* rutile TiO2/HfO2 (001) superlattice, 3 and 1 cation planes in turn, stress-free, space group Imma, the ideal rutile cell's axes a ≤ b: r²SCAN+rVV10 (remark: not checked against measurements) lattice parameter along the a axis 4.653 angstrom, cell parameter along the b axis 4.653 angstrom, cell parameter along the c axis 3.028 angstrom, Vf.u. 32.77 Å^3, maximum lattice angle deviation from 90° 1.1 °
* wurtzite GaN with Zn on 8.33% of the cation sites and Ta on 4.17% of the cation sites, stress-free, one quasi-random Ga42Zn4Ta2N48 cell: r2SCAN meta-GGA (remark: not checked against measurements) cell parameter a 3.202 angstrom, unit-cell edge c 5.203 angstrom
* RuTi intermetallic (Pm-3m): r2SCAN meta-GGA unit-cell edge length a 3.072 angstrom [measured: a = 3.06 Å]
* sphalerite-type ZnO with Li and Ga occupying 4.17% and 4.17% of the cation sublattice, respectively, cell and ions relaxed to zero stress, single Zn44Li2Ga2O48 SQS cell: r2SCAN meta-GGA (remark: not checked against measurements) cell parameter a 4.545 angstrom
* GaN with 18.8% cation-site Zr doping compensated by 6.25% cation-site vacancies in the layered-hexagonal (h-BN-type) phase, layers held planar, cell and ions relaxed to zero stress, single Ga36Zr9N48 SQS cell: r²SCAN+rVV10 (remark: not checked against measurements) cell parameter a 3.375 angstrom, unit-cell edge c 4.736 angstrom
* rutile cell of 16 TiO2 formula units with 2 Ti replaced with Al and 1 O atom removed, SQS, no configurational averaging, zero stress, space group: Cm, axes: ideal rutile cell, a ≤ b: GGA-PBEsol (remark: not checked against measurements) lattice parameter along the a axis 4.571 angstrom, cell parameter along the b axis 4.571 angstrom, cell parameter along the c axis 2.940 angstrom, Vf.u. 30.71 Å^3, maximum lattice angle deviation from 90° 1.0 °
* w-AlN with Ca at 6.25% of the metal sites and charge-balancing vacancies at 2.08% of the N sites, cell and ions relaxed to zero stress, single Al45Ca3N47 SQS cell: HSE06 hybrid DFT (remark: not checked against measurements) cell parameter a 3.150 angstrom, unit-cell edge c 4.994 angstrom
* Na2CdPb intermetallic (F-43m): r2SCAN meta-GGA unit-cell edge length a 7.372 angstrom [measured: a = 7.39 Å (diffraction)]
* CaAg2 (Imma), axes a < b < c: r2SCAN meta-GGA unit-cell edge length a 4.684 angstrom, unit-cell edge length b 7.270 angstrom, unit-cell edge length c 8.118 angstrom [measured: a = 4.68, b = 7.26, c = 8.14 Å (diffraction, on the paper's own axes)]
* Sr-substituted polar orthorhombic ZrO2 with Sr on 3.12% of cation sites and 1.56% of the O sites vacant to compensate it, (001) thin film under +2% biaxial strain, one quasirandom Zr31SrO63 supercell: GGA-PBEsol (remark: not checked against measurements) cell parameter a 5.372 angstrom, unit-cell edge b 5.157 angstrom, unit-cell edge c 5.033 angstrom
* wurtzite AlN with Be on 4.17% of the cation sites and Sn on 4.17% of the cation sites, stress-free, one quasi-random Al44Be2Sn2N48 cell: GGA-PBEsol (remark: not checked against measurements) cell parameter a 3.118 angstrom, unit-cell edge c 4.994 angstrom
* tantalum diboride (P6/mmm): r2SCAN meta-GGA unit-cell edge length a 3.094 angstrom, unit-cell edge length c 3.309 angstrom [measured: a = 3.09, c = 3.24 Å (C32)]